{"compound": "ordered YSc0.5In0.5N2", "space_group": "Pmmm", "method": "DFT-PBE", "lattice constant a [Å]": 3.390, "lattice constant b [Å]": 4.755, "lattice constant c [Å]": 6.759, "density [g/cm³]": 6.000, "mean distance to the nearest neighbour [Å]": 2.356, "shortest distance from In to its first shell of neighbours [Å]": 2.377}
{"compound": "BaSrFeBiO6", "space_group": "F-43m", "system": "(001) biaxial strain, ε = +3.6%", "method": "TPSS", "remark": "not the ground state", "net magnetic moment [μB per atom]": 0.3}
{"compound": "rock-salt MgS", "space_group": "Fm-3m", "measured": "volume 17.61 Å³/atom (diffraction)", "method": "DFT-PBE", "volume [Å³ per atom]": 18}
{"compound": "CdSnTeSe", "space_group": "P-6m2", "method": "TPSS", "remark": "doubtful", "density of states within about 0.2 eV of the Fermi level [states/eV per atom]": 0.080}
{"compound": "ordered Ga0.2Al0.8As", "space_group": "R3m", "method": "DFT-PBE", "theoretical smallest direct gap [eV]": 1.120}
{"compound": "SnSrNb2O6", "space_group": "P4/mmm", "method": "DFT-r2SCAN", "formation energy [eV per atom]": -2.6}
{"compound": "MgZn2O3", "space_group": "P-3m1", "method": "DFT-PBEsol", "lattice constant a [Å]": 3.012, "lattice constant c [Å]": 7.343, "density [g/cm³]": 5.846, "mean distance to the nearest neighbour [Å]": 2.119, "shortest distance from Zn to its first shell of neighbours [Å]": 2.134, "longest distance from Zn to its first shell of neighbours [Å]": 2.142}
{"compound": "SnO", "system": "sheet", "method": "DFT-r2SCAN", "remark": "doubtful: two programs disagree under PBEsol", "lattice constant b [Å]": 4.212}